Q: What does DD-r2SCANH give for KCdInCl6 (P312) (on the lattice of RbCdInCl6)?
A: The calculated band gap is 7.0 eV.

Q: What does HSE06+D3 give for C30H18 (P2_1/c, no. 14) (pressure: 6 GPa)?
A: The lattice constant a is 8.852 Å, the lattice constant b is 13.54 Å, the lattice constant c is 6.138 Å, the density is 1.739 g/cm³, the mean distance to the nearest neighbour is 1.155 Å and the shortest distance from C to its first shell of neighbours is 1.073 Å.
Measurements on C30H18 (P21/c) find a = 9.315, b = 14.983, c = 6.506 Å (single crystal, 100 K, single-crystal diffraction, on the paper's own axes).

Task: estimate the PBEsol result for Rh2PbAs (Pmc2_1, no. 26) (remark: without LO-TO splitting).
Answer: top optical phonon 290 cm-1

Task: estimate the MACE-MPA-0 (machine-learned potential) result for Sc5C (R-3m, no. 166) (remark: without LO-TO splitting).
Answer: top optical phonon 425 cm-1

Q: What does SevenNet-0 (machine-learned potential) give for La4FeCuCo2Ge8 (Cm, no. 8) (pressure: 2.5 GPa)?
A: The volume is 19 Å³/atom.

Task: estimate the MACE-MPA-0 (machine-learned potential) result for ordered K0.5Na0.5TaO3 (Amm2, no. 38).
Answer: lowest optical phonon at the zone centre (negative if imaginary) -26.57 cm⁻¹

Task: estimate the PET-OMat-S (machine-learned potential) result for YNiIn (P6_3/mmc, no. 194).
Answer: volume 21 Å³/atom

Task: estimate the PBEsol result for Na2Sc2As2O (I4/mmm, no. 139) (+1.2% strain applied along the [001] axis).
Answer: density of states within about 0.2 eV of the Fermi level 0.102 states/eV per atom, energy relative to the unstrained cell 0.539 meV/atom and uniaxial stress, positive in tension 0.847 GPa

Q: What does rev-vdW-DF2 give for Ge5S6 (R-3m)?
A: The volume is 20 Å³/atom.

Task: estimate the r2SCAN result for FeGe2 (I4/mcm) (-0.75% uniaxial strain along [001]).
Answer: reflectance at 589 nm 54.00 %, refractive index at 589 nm 3.888, extinction coefficient at 589 nm 3.149, refractive index at 193 nm 1.306 and extinction coefficient at 193 nm 3.026

Task: estimate the r2SCAN result for Fe14AlSn (Cmmm, no. 65).
Answer: energy of formation 0.0 eV/atom

Q: What does TPSS give for TaMoNiAl (F-43m, no. 216) (-0.75% strain applied along the [001] axis)?
A: The volume is 15 Å³/atom.

Q: What does r2SCAN+D3(BJ) give for ScAl3S4F4 (P3m1, no. 156) (lattice fixed to that of Al3GaS4F4) (remark: doubtful)?
A: The hole mass (harmonic mean over directions) is 2.791 m_e.

Q: What does HSE06 give for a 2D sheet of ordered GeSe0.5Te0.5 (+1.5% uniaxial strain along the shortest lattice vector)?
A: The calculated smallest direct gap is 1.059 eV and the hole mass (harmonic mean over directions) is 0.117 m_e.

Task: estimate the HSE06 result for Ti2Ni2SiGe (P21/m).
Answer: volume 13 Å³/atom

Q: What does GFN1-xTB (tight binding) give for Ti2HfVN4 (R3m, no. 160) (biaxial ε_∥ = +3%, (0001) plane) (remark: doubtful: it relaxed to a cell whose proportions differ from the given one's by over 8%)?
A: The volume is 9 Å³/atom.

Task: estimate the r2SCAN result for Rb3TaCO8 (Cm, no. 8) (remark: doubtful).
Answer: mean electron mass 2.27 m_e

Task: estimate the PBEsol result for Sr2AuP (R3m, no. 160).
Answer: shear modulus (Hill average) 16.74 GPa, Young's modulus (Hill average) 43.22 GPa, elastic constant C11 58.56 GPa, elastic constant C12 25.76 GPa and elastic constant C13 22.40 GPa

Q: What does v2-sregTM give for Cr7Te8 (C2/m)?
A: The net moment is 1.6 μB/atom.

Q: What does optB88-vdW give for KBaHgBi (F-43m, no. 216)?
A: The energy of formation is -0.7 eV/atom.

Q: What does PBEsol give for RhNiAg2Al4 (Imm2, no. 44)?
A: The energy of formation is -0.4 eV/atom.

Task: estimate the PBEsol result for BeCd4Se3Te2 (Imm2, no. 44).
Answer: mean electron mass 0.08 m_e

Q: What does PBE+U give for EuTi4Fe8 (I4/mmm)?
A: The lattice constant a is 8.772 Å and the lattice constant c is 4.763 Å.

Task: estimate the M06-SX result for CoAu2Ni3Si6 (P4mm, no. 99).
Answer: density of states within about 0.4 eV of the Fermi level 0.201 states/eV per atom